Calculated properties

Task: estimate the GGA-PBEsol result for AlB2-type ZrB2 (P6/mmm).
Answer: volume 10 Å³/atom
Experimentally, it has a volume of 10.18 Å³/atom (diffraction).

Q: What does GGA-PBEsol give for Cs2PdTeO6 (P-3m1) (remark: doubtful)?
A: The hole mass (harmonic mean over directions) is 5.198 m_e.

Q: What does r²SCAN give for AlBN₂ (P3m1)?
A: The mean electron mass is 0.49 m_e.

Q: What does GGA-PBEsol give for Ti₃Pt₄ (I4/mmm) (remark: without LO-TO splitting)?
A: The top optical phonon is 272 cm-1.

Q: What does GGA-PBEsol give for MnPtNi2 (P4/mmm) (remark: without LO-TO splitting)?
A: The top optical phonon is 265 cm-1.

Q: What does HSE give for PtTe₂ (platinum ditelluride) (P3̄m1) (biaxial ε∥ = +2%, (0001) plane)?
A: The volume is 25 Å³/atom.
When unstrained PtTe2 (P-3m1) is measured, the volume is 24.43 Å³/atom (diffraction).

Q: What does SevenNet-0 (machine-learned potential) give for CrSi₂ (chromium disilicide) (Fddd) (under +2.25% shear between [010] and [100])?
A: The energy relative to the unstrained cell is 1.406 meV/atom and the shear stress is 1.686 GPa.

Task: estimate the PET-OMAD-S (machine-learned potential) result for Sr₂Bi₂O₂Se₃ (C2/m) (at 4 gigapascals).
Answer: volume 22 Å³/atom
As measured, Sr2Bi2O2Se3 (P21/c) at ambient pressure has a volume of 24.33 Å³/atom (295 K, diffraction).

Q: What does SevenNet-0 (machine-learned potential) give for pyrochlore Lu₂V₂O₇ (Fd3̄m) (at 4 gigapascals)?
A: The volume is 11 Å³/atom.

Task: estimate the r²SCAN-L result for SrCdTi₂N₄ (P4mm).
Answer: mean electron mass 0.40 m_e

Q: What does EAM (force field) give for Au₄Ag (I4/m)?
A: The elastic constant C44 is 47.04 GPa, the Poisson's ratio (Hill average) is 0.408, the longitudinal speed of sound in a polycrystal is 3.351 km/s, the transverse speed of sound in a polycrystal is 1.320 km/s and the elastic Debye temperature is 173.7 K.

Task: estimate the HISS result for CuZn (Pmmn) (remark: doubtful: it relaxed to a cell whose proportions differ from the given one's by over 8%).
Answer: density of states within about 0.2 eV of the Fermi level 0.192 states/eV per atom and mean Fermi velocity 14.76 10⁵ m/s

Q: What does PET-OMat-S+D3(BJ) (machine-learned potential) give for In4Te2SeS (R3m) (+2.25% biaxial strain in the (0001) plane)?
A: The energy relative to the unstrained cell is 5.924 meV/atom and the mean in-plane stress, positive in tension is 1.312 GPa.

Q: What does BLYP give for CoAuCuBi3 (P-3m1)?
A: The density of states within about 0.4 eV of the Fermi level is 0.706 states/eV per atom.

Task: estimate the r²SCAN result for Sn₃GeSi₈ (Cm).
Answer: volume 25 Å³/atom

Task: estimate the r²SCAN result for MnFeGe₂ (P4/mmm) (P4/mmm chemical order, 67% hetero-pairs).
Answer: calculated band gap 0.0 eV